{"compound": "Ag6Cu3Al2In", "space_group": "C2/m", "method": "PBEsol", "formation energy [eV/atom]": -0.03}
{"compound": "NbAu4", "space_group": "I4/m", "system": "(100) surface, 9.6 Å film", "method": "PET-OMat-S (machine-learned potential)", "γ_surf [J/m2]": 1.48}
{"compound": "(100) Pb3O4 surface", "space_group": "Pbam", "system": "10.2 Å slab", "method": "LDA", "remark": "doubtful: it includes the strain energy of another functional's geometry", "γ_surf [J/m2]": 0.37}
{"compound": "Sn2GeZnO4", "space_group": "Pm", "method": "r2SCAN+rVV10", "conduction-band effective mass [mₑ]": 0.35}
{"compound": "V2RhPd2", "space_group": "I4/mmm", "method": "r2SCAN+D3(BJ)", "remark": "doubtful: it includes the strain energy of another functional's geometry", "formation energy [eV/atom]": -0.34}
{"compound": "La5YSb6", "space_group": "C2/m", "method": "PBEsol", "incompressibility [GPa]": 58}
{"compound": "Fe7PdB4", "space_group": "Immm", "system": "close dopant pair", "method": "HSE06", "electronic density of states near the Fermi level (within about 0.4 eV) [states/eV per atom]": 0.307, "spin polarization near the Fermi level [%]": -25.18, "M_tot per cell [μB]": 36.73, "largest on-site spin moment [μB]": 3.029}
{"compound": "(001) La2Pd2Au3 surface", "space_group": "C2/m", "system": "13.4 Å slab", "method": "SOGGA", "work function φ [eV]": 4.39}
{"compound": "CeSbTe", "system": "(001) surface slab, t ≈ 9 Å, outermost Te atoms replaced with S", "method": "PBEsol", "mean nearest-neighbour distance [Å]": 3.087, "out-of-plane distance between the outermost atoms [Å]": 6.132, "first-neighbor distance from a substitutional site to the film's host atoms [Å]": 3.105}
{"compound": "(100) BaCuPS4 surface", "space_group": "I-4", "system": "6.8 Å slab", "method": "r2SCAN", "ionization energy [eV]": 5.31}
{"compound": "KCrS2", "space_group": "R3m", "measured": "KCrS2 (R-3m): ordered moment 3.04 μB (powder, for Cr, neutron diffraction)", "method": "DD-RSH-CAM", "theoretical largest Eg near the Fermi energy [eV]": 2.741, "theoretical gap between the highest occupied and lowest unoccupied levels [eV]": 2.741, "largest on-site spin moment [μB]": 3.211}
{"compound": "BaLaAu2Zn2", "space_group": "P-3m1", "system": "In substituting for Zn, 1 in 8", "method": "r2SCAN", "energy of substitution [eV]": -0.14}